## ordered Ga0.5Al0.5P [P3m1]
PET-MAD-S 1.6 (machine-learned potential) results
ΔHf: -0.62 eV/atom

## Cs2HfCl6 [Fm-3m], +3% biaxial strain in the (110) plane
HSE06 results
theoretical band-gap energy: 5.17 eV
measured: unstrained Cs2HfCl6 (Fm-3m): optical gap = 5.6 eV (powder, photoluminescence excitation maximum of the intrinsic 375 nm emission)

## GeBi2Sb2Se7 [P3m1], under biaxial strain of -0.5% in the (0001) plane
HSE06@PBE results
remark: doubtful: the step to a band edge, which was taken from another method's bands, may not hold here
theoretical band-gap energy: 0.35 eV

## In6Se7 [P21/m]
LDA results
volume per atom: 24.7 Å³/atom
measured: In6Se7 (P21): volume = 25.55 Å³/atom (diffraction)

## CaF2 [P42/mnm], under biaxial strain of +2.4% in the (001) plane
PW91 results
total energy per atom referenced to zero strain: 6.313 meV/atom
direction-averaged in-plane stress σip (positive for tension): 2.547 GPa

## TiTaNi2Si4 [P2/m]
PBE results
electronic density of states near the Fermi level (within about 0.2 eV): 0.523 states/eV per atom

## RbCdCl3 [P63mc], using the RbCdBr3 cell parameters
PBEsol results
remark: doubtful: the cells may differ in a second way, such as a distortion that only some of them made, so their differences needn't come from the stated change
electron effective mass: 0.44 m₀

## 3R-MoSe2
PET-MAD-S 1.6+D3(BJ) (machine-learned potential) results
volume per atom: 20.6 Å³/atom

## Pd4GeSi3 [Pm], on the lattice of Ni4GeSi3
r2SCAN+rVV10 results
electronic density of states near the Fermi level (within about 0.2 eV): 0.194 states/eV per atom

## ordered CdSe0.5Te0.5 [P3m1]
PBEsol results
elastic stiffness coefficient c33: 75.59 GPa
elastic stiffness coefficient c44: 11.73 GPa
Hill-averaged Poisson ratio: 0.361
polycrystalline longitudinal elastic wave velocity vl: 3.355 km s⁻¹
S-wave velocity of the polycrystalline material: 1.564 km s⁻¹
Debye temperature (elastic): 166.6 K

## PtCuAl [P3m1], using the NiCuAl cell parameters
PBEsol results
mean NN distance: 2.446 Å
average nearest-neighbor distance at the 12-coordinate Pt site: 2.602 Å

## MgTiSe3 [P4mm]
PBE0 results
theoretical min. direct gap: 2.768 eV

## GeSi2O6 [C222]
PBEsol results
volume per atom: 14.7 Å³/atom

## ordered Ba0.5Sr0.5Ti0.5Hf0.5O3 [I-4], under biaxial strain of +2% in the (110) plane
PET-MAD-S 1.6 (machine-learned potential) results
volume per atom: 13.6 Å³/atom

## ordered PbHf0.5Ti0.5O3 [Pmm2], under biaxial strain of +2.4% in the (001) plane
r²SCAN results
theoretical band-gap energy: 2.71 eV

## Hf2ZrTiO8 [I-42m], +1% uniaxial strain along [110]
PBEsol results
volume per atom: 10.7 Å³/atom